| Compound | Space group | Case | Functional | Average volume per atom [Å³ per atom] | experimental value |
|---|---|---|---|---|---|
| Ni6BBi2 | Fm-3m | - | GGA-PBEsol | 13 | - |
| ZnCdS2 | Pna21 | - | Stillinger-Weber (force field) | 22 | - |
| 3R-GaSe | - | - | HSE06+D3 | 25 | GaSe (P63/mmc): volume = 24.24 Å³/atom (diffraction) |
| CeSF | P63/mmc | - | SevenNet-l3i5 (machine-learned potential) | 19 | CeSF (P4/nmm): volume = 18.58 Å³/atom (diffraction) |
| Cs5AuO2Te | P4/mmm | -0.75% uniaxial strain along [001] | GGA-PBEsol | 38 | - |
| Al3NiPt2Zr2Hf | Imm2 | - | r²SCAN | 17 | - |
| PbMgSe2 | I-42d | - | r²SCAN | 32 | - |
| Ba2CaNbO6 | C2/m | - | GGA-PBEsol | 15 | - |
| Zr2O | P42/mnm | - | rMS-RPBEl | 16 | - |
| WHfO4 | P4/nmm | -1% isotropic strain within the (001) plane | r²SCAN | 10 | - |
| Ca3Cu7MgZn | R-3m | R-3m order with 100% unlike pairs | r²SCAN | 17 | - |
| Ge2PbS3 | P-3m1 | - | PET-OMAD-S (machine-learned potential) | 21 | - |